Computed values

compound; symmetry; system; experiment; theory; remark; result
AgAuGa2S4; P2221; 2 + 2 superlattice; -; mTASK; -; hole mass (harmonic mean over directions) 0.572 m_e
CsBrCl2; R-3m; -; -; GGA-PBEsol; -; hole mass (harmonic mean over directions) 1.970 m_e
SnGeSeTe; R3m; -; -; GGA-PBEsol; doubtful; hole mass (harmonic mean over directions) 0.185 m_e
Mg3ZnSeSTe2; Pmm2; 1 + 1 superlattice; -; r²SCAN; -; hole mass (harmonic mean over directions) 0.599 m_e
SrY2Se2S2; P2/m; 1 + 1 superlattice; -; MS2; doubtful; hole mass (harmonic mean over directions) 0.616 m_e
Rb2Pt3Se2S2; Cmmm; 2 + 2 superlattice; -; r²SCAN; -; hole mass (harmonic mean over directions) 1.043 m_e
ZrGeO4 (zirconium germanate); Cmmm; -; -; mBJ; -; hole mass (harmonic mean over directions) 2.049 m_e
K6OS2; P-3m1; -; -; AM05; -; hole mass (harmonic mean over directions) 1.644 m_e
BaGaBi; P3m1; -; -; AK13; -; hole mass (harmonic mean over directions) 0.400 m_e
Mg2Cd2Hg2S4TeSe; Cm; 2 + 2 superlattice; -; HSE; -; hole mass (harmonic mean over directions) 0.387 m_e
MgCdAt4; I-4; 1 + 1 superlattice; -; GGA-PBEsol; -; hole mass (harmonic mean over directions) 0.479 m_e
CuCNS; P63mc; -; -; r²SCAN; -; hole mass (harmonic mean over directions) 0.790 m_e
2H-copper aluminum oxide; -; -; CuAlO2 (delafossite 3R, R-3m): hole mass = 0.6 m_e (single crystal, in the basal plane, 300 K, ARPES); r²SCAN; doubtful; hole mass (harmonic mean over directions) 4.988 m_e
ZrSnSi2O8; I-4; 1 + 1 superlattice; -; MGGAC; doubtful; hole mass (harmonic mean over directions) 1.768 m_e
FrKAg2Te2; P-3m1; -; -; r²SCAN; -; "hole mass (harmonic mean over directions) 0.177 m_e; shear modulus (Hill average) 14.94 GPa; Young's modulus (Hill average) 37.57 GPa; elastic constant C11 64.97 GPa; elastic constant C12 27.84 GPa; elastic constant C13 11.62 GPa"
Li3AgH4Se2S2; P2; 2 + 2 superlattice; -; HSEsol; doubtful; hole mass (harmonic mean over directions) 0.828 m_e
LiLuPdGe; F-43m; -; -; LDA (VWN); -; hole mass (harmonic mean over directions) 0.216 m_e
Ba2Ca4SeTe5; C2/m; -; -; r²SCAN; -; hole mass (harmonic mean over directions) 0.402 m_e
CuC2N3 (copper(I) dicyanamide); Cmcm; -; -; rev-vdW-DF2; doubtful; hole mass (harmonic mean over directions) 1.089 m_e
chalcopyrite magnesium silicon phosphide; -; -; -; GGA-PBEsol; -; hole mass (harmonic mean over directions) 0.340 m_e
CdHgC2N4; R-3m; 2 + 2 superlattice; -; HSE; doubtful; hole mass (harmonic mean over directions) 1.066 m_e
Pb4SSeTe2; R-3m; -; -; GGA-PBEsol; doubtful; hole mass (harmonic mean over directions) 0.105 m_e
SnPtSSe3; Cm; -; -; r2SCAN+D3(BJ); -; hole mass (harmonic mean over directions) 0.395 m_e
Ba2AlGaSn2H2; P3m1; 1 + 1 superlattice; -; TASK; -; hole mass (harmonic mean over directions) 0.128 m_e
LiHg2InS4; I-4; -; -; r²SCAN; -; hole mass (harmonic mean over directions) 0.415 m_e
Ga2TeSSe; Cc; -; -; GGA-PBEsol; -; hole mass (harmonic mean over directions) 0.424 m_e
Rb2ZrBr6; Fm-3m; -; -; HSE; doubtful; hole mass (harmonic mean over directions) 1.321 m_e
BaAlSnH; P3m1; -; -; r2SCAN+D3(BJ); -; hole mass (harmonic mean over directions) 0.229 m_e
MgAlGaSe4; P2; 2 + 2 superlattice; -; GGA-PBEsol; doubtful; hole mass (harmonic mean over directions) 0.943 m_e
Ba2ZrTiO6; P4mm; 2 + 2 superlattice; -; GGA-PBEsol; doubtful; hole mass (harmonic mean over directions) 1.427 m_e
YLuBi2O8; P-1; 2 + 2 superlattice; -; HSE; doubtful: the cell may not be fully relaxed; hole mass (harmonic mean over directions) 3.823 m_e
Cs2CeI5Br; Cm; -; -; r²SCAN; doubtful; hole mass (harmonic mean over directions) 1.171 m_e